At the GFN1-xTB (tight binding) level, SiGe (space group R$\bar{3}$m) shows a frequency of the lowest Γ-point optical mode (negative values denote imaginary frequencies) of 69.32 1/cm.
According to GGA-PBE, CdZn3S4 (space group P3m1) (-0.75% biaxial strain in the (10-10) plane) has a frequency of the lowest Γ-point optical mode (negative values denote imaginary frequencies) of 41.65 1/cm and an average ε$_{∞}$ of 5.960.
At the Stillinger-Weber (force field) level, a sheet of Mo3S4Se2 (+1% biaxial strain in its plane) shows a frequency of the lowest Γ-point optical mode (negative values denote imaginary frequencies) of 107.9 1/cm.
At the GGA-PBEsol level, Cs2AgSbCl6 double perovskite (space group Fm-3m) shows a frequency of the lowest Γ-point optical mode (negative values denote imaginary frequencies) of 21.85 1/cm, an average ε$_{∞}$ of 4.869, a directionally averaged long-wavelength refractive index of 2.207 and an optical birefringence (extraordinary minus ordinary) of 0.000.
At the PET-OMat-S (machine-learned potential) level, IrPd$_{3}$Si$_{4}$ (space group Pm) shows a frequency of the lowest Γ-point optical mode (negative values denote imaginary frequencies) of 80.48 1/cm.
According to DFT-LDA, K$_{3}$Cl$_{2}$I (space group P$\bar{6}$m2) has a frequency of the lowest Γ-point optical mode (negative values denote imaginary frequencies) of 56.35 1/cm.
At the GGA-PBEsol level, Au$_{2}$AgSn (space group P$\bar{6}$m2) shows a frequency of the lowest Γ-point optical mode (negative values denote imaginary frequencies) of 77.75 1/cm.
At the DFT-LDA level, ScSbSeTe$_{2}$ (space group P2$_{1}$/m) shows a frequency of the lowest Γ-point optical mode (negative values denote imaginary frequencies) of 44.92 1/cm.
According to PET-MAD-S 1.6 (machine-learned potential), AsNbSe$_{4}$ (space group Cmmm) has a frequency of the lowest Γ-point optical mode (negative values denote imaginary frequencies) of -133.0 1/cm.
At the DFT-LDA level, Co4GeSi3 (space group R3) shows a frequency of the lowest Γ-point optical mode (negative values denote imaginary frequencies) of 187.1 1/cm.
According to r²SCAN, a freestanding sheet of cadmium bromide (under an in-plane biaxial strain of +0.75%) has a frequency of the lowest Γ-point optical mode (negative values denote imaginary frequencies) of 74.96 1/cm.
At the MACE-MPA-0 (machine-learned potential) level, Ni3ISn2N (space group R3m) shows a frequency of the lowest Γ-point optical mode (negative values denote imaginary frequencies) of 29.32 1/cm.
According to PET-OMat-S (machine-learned potential), Si$_{5}$C$_{3}$Ge$_{2}$ (space group R3m) has a frequency of the lowest Γ-point optical mode (negative values denote imaginary frequencies) of -29.91 1/cm.
According to PET-OMAD-S+D3(BJ) (machine-learned potential), Hf$_{2}$As$_{2}$S (space group P$\bar{3}$m1) (remark: doubtful: it relaxed to a cell whose proportions differ from the given one's by over 8%) has a frequency of the lowest Γ-point optical mode (negative values denote imaginary frequencies) of 49.70 1/cm.
At the PET-OMat-S (machine-learned potential) level, Pb$_{3}$Ge$_{8}$C (space group Pm) shows a frequency of the lowest Γ-point optical mode (negative values denote imaginary frequencies) of 14.10 1/cm.
At the PBE+D3(BJ) level, InGaTe$_{2}$ (space group P$\bar{6}$m2) shows a frequency of the lowest Γ-point optical mode (negative values denote imaginary frequencies) of 20.12 1/cm.
According to GGA-PBEsol, Hg$_{2}$SeTe (space group R3m) has a frequency of the lowest Γ-point optical mode (negative values denote imaginary frequencies) of 19.62 1/cm.
At the SevenNet-0 (machine-learned potential) level, L12 ZrRh$_{3}$ shows a frequency of the lowest Γ-point optical mode (negative values denote imaginary frequencies) of 89.92 1/cm.
At the GGA-PBEsol level, GeSiO$_{4}$ (space group Cmmm) (uniaxial strain ε = -0.8% along [100]) shows a frequency of the lowest Γ-point optical mode (negative values denote imaginary frequencies) of 179.0 1/cm and an average ε$_{∞}$ of 3.879.
According to GGA-PBE, Tl$_{3}$ClBr$_{2}$ (space group P$\bar{6}$m2) ((0001) biaxial strain, ε = -1.2%) has a frequency of the lowest Γ-point optical mode (negative values denote imaginary frequencies) of 20.65 1/cm.
At the GGA-PBEsol level, GaAlN$_{2}$ (space group P3m1) (+1% biaxial (0001) strain at constant perpendicular cell length) shows a frequency of the lowest Γ-point optical mode (negative values denote imaginary frequencies) of 183.9 1/cm, an average ε$_{∞}$ of 5.192, a directionally averaged long-wavelength refractive index of 2.279 and an optical birefringence (extraordinary minus ordinary) of 0.029. In experiments on Al0.5Ga0.5N (alloy, P63mc), the electronic permittivity is 4.4 (film, in the basal plane, infrared ellipsometry).
According to r²SCAN, Co2ZrSi2 (space group I4/mmm) (-2.25% uniaxial strain along [110]) has a frequency of the lowest Γ-point optical mode (negative values denote imaginary frequencies) of 169.0 1/cm.
At the PET-OMAD-S+D3(BJ) (machine-learned potential) level, trigonal Se (space group P3221) (-1.5% uniaxial strain along [1-100]) shows a frequency of the lowest Γ-point optical mode (negative values denote imaginary frequencies) of 143.6 1/cm.
According to PET-OMat-S+D3(BJ) (machine-learned potential), magnesium iodide (space group R$\bar{3}$m) has a frequency of the lowest Γ-point optical mode (negative values denote imaginary frequencies) of 66.64 1/cm.
According to WC, GeSi3 (space group P21/m) has a frequency of the lowest Γ-point optical mode (negative values denote imaginary frequencies) of 58.97 1/cm.
At the MACE-MPA-0+D3(BJ) (machine-learned potential) level, Y2In2AlGaN6 (space group Pm) shows a frequency of the lowest Γ-point optical mode (negative values denote imaginary frequencies) of 62.31 1/cm.
According to PBE+D3, GeSSe (space group P3m1) (+1% [1$\bar{1}$00] uniaxial strain, lateral dimensions fixed) has a frequency of the lowest Γ-point optical mode (negative values denote imaginary frequencies) of 145.1 1/cm.
At the GGA-PBEsol level, In$_{2}$GaAlN$_{4}$ (space group I$\bar{4}$) shows a frequency of the lowest Γ-point optical mode (negative values denote imaginary frequencies) of 142.0 1/cm.
At the GGA-PBEsol level, BeZn2S2Se (space group P3m1) shows a frequency of the lowest Γ-point optical mode (negative values denote imaginary frequencies) of 57.16 1/cm, an average ε$_{∞}$ of 6.178, a directionally averaged long-wavelength refractive index of 2.486 and an optical birefringence (extraordinary minus ordinary) of 0.016.
According to GGA-PBEsol, TiSi$_{2}$O$_{6}$ (space group C222) has a frequency of the lowest Γ-point optical mode (negative values denote imaginary frequencies) of -53.52 1/cm.
At the r²SCAN level, nickel(II) oxide (space group P4$_{2}$/mmc) (+2% [100] uniaxial strain, lateral dimensions fixed) shows a frequency of the lowest Γ-point optical mode (negative values denote imaginary frequencies) of 221.1 1/cm.
At the SevenNet-0 (machine-learned potential) level, GeSb$_{2}$Se$_{4}$ (space group I$\bar{4}$m2) shows a frequency of the lowest Γ-point optical mode (negative values denote imaginary frequencies) of -112.0 1/cm.